DFT results

Calculations on SrLaRh5As2 (P4/mmm) with r2SCAN meta-GGA yield a spectral width of the hyperbolic regime of 0.00 eV and a mean ε2 over 800–2500 nm (interband only, no Drude term) of 38. Calculations on Ta2PtSe6 (C2/m) with r²SCAN+rVV10 yield an atomic volume of 22 Å3/atom. Calculations on BiKGe2Cl8 (P-1) with r²SCAN+rVV10 yield a Vzz(K) of -1.68 ×10²¹ V/m², an EFG asymmetry parameter η at the K site of 0.24, a magnitude of the K quadrupole coupling constant of 2.45 MHz, a K NQR frequency ν_NQR (highest line) of 1.23 MHz, a Vzz(Bi) of -15.5 ×10²¹ V/m² and an EFG asymmetry parameter η at the Bi site of 0.75. Calculations on BiAgP2S6 (P-1) with r²SCAN+rVV10 shifted to the HSE06 gap yield a long-wavelength refractive index of 2.77, an electronic contribution to the dielectric constant of 7.68, a n at 589 nm of 3.04, a Δn (long-wavelength limit) of 0.156, a birefringence Δn at 589 nm of 0.198 and a direct absorption edge (α = 1 μm⁻¹) of 2.55 eV. With r2SCAN meta-GGA, we obtain for Ir3FeLa2As4 (P-4m2) an average Bader charge of La of 1.61 e, an average Bader charge of Fe of 0.47 e, an average Bader charge of Ir of -0.85 e and an average Bader charge of As of -0.29 e. With r²SCAN+rVV10, we obtain for C6H6Br3N (P21/m) an effective hole mass along a direction 9° from the a axis of 1.5 m_e, an effective hole mass parallel to b of 2.2 m_e and a hole effective mass at 9° from the normal to the ab plane of 11 m_e. With r2SCAN meta-GGA, we obtain for Zn2Pd9Mo (P4/mmm) a worst-axis ρ0λ of 29.4 ×10⁻¹⁶ Ω m². Calculations on LuRbF4 (Cmcm) with r2SCAN meta-GGA yield an electron m* (∥ a) of 0.57 m_e, an electron effective mass along [010] of 0.58 m_e and a conduction-band effective mass along c of 0.58 m_e. Calculations on Y3ScFe8 (R3m) with r2SCAN meta-GGA yield a Fe–Fe nearest-neighbor distance of 2.54 Å, a shortest Y–Fe bond length of 2.96 Å and a shortest Sc–Fe bond length of 2.98 Å. With HSE06 hybrid DFT, we obtain for BiPt4Sr2As3 (P-4m2) a computed electronic band gap of 0.0 eV. Calculations on Li2LaPuF8 (I-4) with r2SCAN meta-GGA yield an electron DOS mass mde of 34 m_e, an effective density of states in the conduction band at 300 K of 4.9e+21 per cm³, an energy distance to the next-lowest conduction band with the same spin orientation of 0.13 eV, an energy distance to the bottom of the conduction band of opposite spin of 1.57 eV, a density-of-states mass md* for holes of 35 m_e and an effective density of states for holes at T = 300 K of 5.1e+21 per cm³. Calculations on MoFe3Sr4O12 (P4/mmm) with HSE06 hybrid DFT yield a computed electronic band gap of 1.0 eV. With r²SCAN with spin–orbit coupling, we obtain for Co6Sc3Si2 (Im-3m) a m_orb(Sc) for M ∥ a of -0.006 μ_B and a m_orb(Co) for M ∥ a of 0.057 μ_B. With r²SCAN+rVV10, we obtain for Na6GeBr8 (Fm-3m) an E_hull of 3 meV per atom, a cohesive energy of 3.06 eV atom⁻¹ and a ρ_calc of 3.47 g/cc. Calculations on manganese tetraboride (MnB4) (Immm) with r2SCAN meta-GGA yield a relative change in magnetic moment per unit volumetric strain, (dM/M)/(dV/V) of 1.73 and a bulk modulus of 277 GPa. When MnB4 (monoclinic, Peierls-distorted, P21/c) is measured, the bulk modulus is 254 GPa (synchrotron powder X-ray diffraction in diamond anvil cell). Calculations on Ga2AuIrBa (P4/mmm) with r2SCAN meta-GGA yield a Fermi-level density of states of 0.30 per eV per atom. With r2SCAN meta-GGA, we obtain for ordered CuIn0.5Ga1.5 (P-4m2) a shortest Cu–Ga bond length of 2.50 Å and a shortest Cu–In bond length of 2.61 Å. Calculations on Zn2Pd2LaCa (P-3m1) with r2SCAN meta-GGA yield a R at λ = 450 nm of 51 %, a R at λ = 550 nm of 57 %, a R at λ = 633 nm of 63 % and a R at λ = 650 nm of 63 %. Calculations on CuNiGaF6 (P-31c) with r²SCAN+U yield a computed electronic band gap of 0.4 eV. Calculations on Ga3IrSc2 (P63/mmc) with r2SCAN meta-GGA yield an occupation n_4p per Ga atom of 2.5 and an occupied Ga 4p band centre relative to EF of -3.78 eV. Calculations on Cd2Tl3Cl7 (Pbam) with r²SCAN+rVV10 yield a computed electronic band gap of 2.8 eV. With r2SCAN meta-GGA, we obtain for La5Ni2Bi (I4/mcm) a saturation magnetic polarisation Js of 0.034 T and a spin polarization P at the Fermi energy of 1 %. Calculations on SnCuY (P63/mmc) with r2SCAN meta-GGA yield an ε2 at 0.5 eV excluding the intraband (Drude) term of 10, an ε2 at 0.75 eV excluding the intraband (Drude) term of 24, an ε2 at 1 eV excluding the intraband (Drude) term of 51, an ε2 at 1.25 eV excluding the intraband (Drude) term of 26, an ε2 at 1.5 eV excluding the intraband (Drude) term of 24 and an ε2 at 2 eV excluding the intraband (Drude) term of 14. Calculations on C26H18N4 (P-1) with r²SCAN+rVV10 yield an effective hole mass along a direction 6 degrees from the crystallographic b axis of 8.6 m_e and an effective hole mass along a direction 5° from the a axis of 9.8 m_e. With r2SCAN meta-GGA, we obtain for TaIn3O7 (P-1) a bulk modulus of 168 GPa. Calculations on Pd3Pt2Al (Cmmm) with r2SCAN meta-GGA yield a formation energy from the elements of -0.5 eV atom⁻¹. Calculations on SnCdNa2 (P63/mmc) with r2SCAN meta-GGA yield a solar absorptance αs (opaque) of 52 %, a luminous transmittance T_lum for a 10 nm thin film of 15 %, a spectral width of the hyperbolic regime of 0.00 eV and a mean ε2 over 800–2500 nm (interband only, no Drude term) of 8.6. Calculations on ZnMn2GeO6 (R3) with r²SCAN+U yield a bulk modulus of 179 GPa. With r2SCAN meta-GGA, we obtain for Ca2MgScS4 (P2/m) a ħω_p (intraband, unscreened) of 3.20 eV, a minimum Drude plasma frequency over polarization directions of 2.90 eV, a lowest volume plasmon energy Ep of 1.50 eV, a width of the transparent window on the high-energy side of the plasmon of 2.36 eV, a solar absorptance αs (opaque) of 72 % and a luminous transmittance T_lum for a 10 nm thin film of 90 %. With r2SCAN meta-GGA, we obtain for ZrOSe (P213) a formation energy from the elements of -2.6 eV atom⁻¹. With r2SCAN meta-GGA, we obtain for Sc3MnGa5 (Amm2) a max. atomic-sphere spin moment ms of 3.46 μ_B. With r²SCAN+U, we obtain for CuK2P4O12 (Cc) an occupation n_2p per O atom of 5.0 and a band center ε_2p − E_VBM of occupied O states of -2.86 eV.